First-principles data

Formula & Symmetry & System & Functional & Result & measured \\
\hline
Hf2Ru4SnSi & P4/mmm & (112) surface & r2SCAN & E$_{vac}$ − E$_{F}$ 4.28 eV & - \\
Ag$_{8}$CdGa$_{6}$Mg$_{16}$PbS$_{32}$ & P$\bar{4}$2m, tetragonal & - & HSE06 & cell volume per atom 22.7 Å^3/atom & - \\
Fe$_{7}$InS$_{32}$Sc$_{15}$Sr & Cm, monoclinic & - & HSE06 & calculated energy gap 1.86 eV & - \\
O$_{3}$RaTa & Pm$\bar{3}$m, cubic & - & r2SCAN+rVV10 & net magnetization 0.00 μB per atom & - \\
(105)-oriented CaFe$_{2}$Si$_{2}$ surface & I4/mmm, tetragonal & - & r2SCAN & E$_{vac}$ − E$_{F}$ 3.35 eV & - \\
CaLa$_{2}$Li$_{2}$O$_{12}$SiTa$_{2}$ & I4$_{1}$/acd, tetragonal & - & r2SCAN & cell volume per atom 12.6 Å^3/atom & - \\
HgK$_{3}$Pd$_{8}$ & R$\bar{3}$m, rhombohedral & - & r2SCAN & cell volume per atom 20.0 Å^3/atom & - \\
Mg$_{2}$NaS$_{4}$Y & P2/c, monoclinic & - & HSE06 & calculated smallest valence-to-conduction band separation at the same k-point 3.63 eV; calculated E$_{g}$^SOC 3.56 eV & - \\
Ca4P2O & I4/mmm & - & r2SCAN & cell volume per atom 21.6 Å^3/atom & - \\
CaIn$_{2}$O$_{4}$ & Fd$\bar{3}$m, cubic & - & evGW0 & calculated energy gap 4.25 eV & CaIn2O4 (orthorhombic, Pnma): band gap 3.88 eV (powder, diffuse reflectance) \\
B$_{2}$CCo$_{4}$Y & Cmmm, orthorhombic & - & r2SCAN & D$_{calc}$ 6.81 g/cm3; decomposition energy ΔE$_{d}$ (compound minus competing phases) 92 meV atom⁻¹; E$_{coh}$ 5.63 eV/atom; total density of states (TDOS) at E$_{F}$ 0.59 per eV per atom & - \\
Ba$_{3}$Ga$_{3}$O$_{14}$SbSn$_{2}$ & P321, trigonal & - & r2SCAN & cell volume per atom 15.4 Å^3/atom & - \\